compound & space group & case & observed & functional & remark & result \\
\hline
tetragonal AgSn$_4$Se$_5$ & #87 & (110) slab, film thickness 13.0 Å & - & r2SCAN meta-GGA & - & work function 4.64 eV \\
InGa$_3$Se$_4$ & - & neutral selenium vacancy defect (VSe) (site 2 of 4) in a sheet, 32-site supercell & - & DFT-LDA & - & ionization energy 5.60 eV \\
cubic MgCu$_4$Bi & #216 & - & - & PBEsol+D3(BJ) & - & density of states within about 0.4 eV of the Fermi level 0.306 states/eV per atom \\
Nb3Ru & Fm-3m & Ti substituting for Nb (next to 8 Nb), 1 in 24 & - & DFT (PBEsol) & - & density of states within about 0.4 eV of the Fermi level 0.636 states/eV per atom \\
hexagonal Fe$_5$Si$_3$ & #193 & - & - & PBEsol+DMFT & - & largest lasting moment of a d shell in the paramagnet 1.053 μB; largest instantaneous moment of a d shell 1.988 μB \\
ZrS2Br2 & - & Cl substituting for Br in a sheet, 3.57% Cl & - & WC & doubtful: the result may have an error that comes from the set-up or the analysis & electron affinity 4.59 eV \\
rhombohedral Ge$_{13}$Si & #146 & phosphorus at the germanium position (PGe) (site 5 of 5), 1 out of 52 & - & HSE06 hybrid DFT & doubtful & substitution energy 0.82 eV \\
Mo4Rh2AlNi & P4/mmm & - & - & r2SCAN+rVV10 & - & density of states within about 0.4 eV of the Fermi level 0.708 states/eV per atom \\
rhombohedral InGaSSe$_2$ & #160 & - & - & PET-OMat-S+D3(BJ) (machine-learned potential) & - & shear modulus (Hill average) 17.50 GPa; Young's modulus (Hill average) 44.50 GPa; elastic constant C11 91.83 GPa; elastic constant C12 32.25 GPa; elastic constant C13 14.75 GPa; elastic constant C33 31.65 GPa \\
monoclinic TiTaO$_4$ & #13 & (001) slab, film thickness 10.0 Å & - & r2SCAN meta-GGA & - & net magnetic moment 0.17 μB/atom \\
SbPS & P1 & - & - & N12-SX & - & calculated band gap 1.82 eV \\
tetragonal MnAu$_2$Al & #123 & - & - & TM & not the ground state & density of states within about 0.4 eV of the Fermi level 0.471 states/eV per atom; spin polarisation near the Fermi level -33.30 %; largest spin moment on one atom 3.891 μB \\
Zr2Sb & I4/mmm & neutral Zr vacancy (8-fold site), 30-atom cell, Zr-rich & - & DFT-LDA & doubtful: it includes the strain energy of another functional's geometry & formation energy 1.85 eV \\
Y6Pt13Ga4 & Im-3m & Ir substituting for Pt (6-fold site), 1 in 26 & - & SCAN+rVV10 & doubtful: it includes the strain energy of another functional's geometry & substitution energy 0.91 eV \\
EuMg2H6 & P4/mmm & neutral Eu-on-Mg antisite, 36-atom cell & - & HSE06 hybrid DFT & - & calculated widest gap near the Fermi level 1.521 eV; calculated gap between filled and empty levels 1.521 eV; net spin moment of the cell 35 μB; largest spin moment on one atom 6.838 μB \\
HfTa2Mn3 & P4/mmm & - & - & r2SCAN meta-GGA & - & formation energy -0.09 eV/atom \\
hexagonal ScV$_2$B$_6$ & #191 & (10-10) slab, film thickness 9.1 Å & - & HSE06 hybrid DFT & - & density of states within about 0.2 eV of the Fermi level 0.241 states/eV per atom \\
FeIr$_4$Zn & - & (110) surface slab, about 8 Å thick, with cobalt in place of the outermost iron & - & DFT-LDA & - & calculated band gap 0.00 eV \\
tetragonal CaPdAgSi$_2$ & #119 & (100) slab, film thickness 6.3 Å & - & HSEsol & - & calculated band gap 0.00 eV \\
Co4PdNi & P-6m2 & (11-20) surface, 6.3 Å film & - & BEEF-vdW & doubtful: it includes the strain energy of another functional's geometry & surface energy 2.08 J/m2 \\
orthorhombic Ni$_8$InSn$_2$ & #71 & (001) slab, film thickness 16.4 Å & - & HSE06 hybrid DFT & doubtful: it includes the strain energy of another functional's geometry & surface energy 1.84 J/m2 \\
tetragonal CaCo$_2$Si$_2$N & #139 & - & - & r2SCAN meta-GGA & - & lattice constant a 3.712 Å; lattice constant c 11.75 Å \\
tetragonal TiRh$_4$Al$_3$ & #123 & - & - & r2SCAN meta-GGA & - & lattice constant a 4.249 Å; lattice constant c 6.031 Å \\
monoclinic Ir$_2$Cu$_3$Al$_5$ & #12 & neutral interstitial iridium (Ir$_\text{i}$), 30-atom simulation cell, with respect to the elemental phases & - & r2SCAN+D3(BJ) & - & formation energy -0.78 eV \\
triclinic Sb$_2$SeTe$_2$ & #2 & nanosheet, 2-layer stack & bulk Sb2SeTe2 (R-3m): band gap = 0.34 eV (296 K, optical transmission) & rev-vdW-DF2 & - & calculated band gap 0.37 eV \\
CuPS & Pnma & neutral S interstitial, 24-atom cell & - & r2SCAN meta-GGA & - & density of states within about 0.4 eV of the Fermi level 0.063 states/eV per atom \\
trigonal AlB$_2$ & #164 & niobium at the aluminum position (NbAl), 1 out of 18 & - & SevenNet-l3i5 (machine-learned potential) & - & substitution energy -1.31 eV \\
tetragonal NbCoC$_2$ & #123 & - & - & HSE06 hybrid DFT & - & transverse speed of sound in a polycrystal 4.850 km/s; elastic Debye temperature 748.4 K \\
tetragonal CsRbK$_2$OI$_2$ & #107 & neutral interstitial oxygen (O$_\text{i}$), 35-atom simulation cell, with respect to the elemental phases & - & WC & doubtful: it includes the strain energy of another functional's geometry & formation energy -1.00 eV \\
Zr8RhPd3 & P4/mmm & Pt substituting for Pd (site 2 of 2), 1 in 12 & - & r2SCAN meta-GGA & - & lattice constant a 3.322 Å; lattice constant c 21.57 Å; mean distance from the doped site to its 8 nearest neighbours 2.892 Å; change in volume per atom -0.033 % \\
tetragonal Sc$_2$HfIr$_3$ & #123 & (110) slab, film thickness 8.8 Å & - & r2SCAN meta-GGA & - & surface energy 2.00 J/m2 \\
tetragonal Zr$_2$PdH$_2$ & #139 & (100) slab, film thickness 7.9 Å & - & DFT (PBEsol) & - & surface energy 1.93 J/m2 \\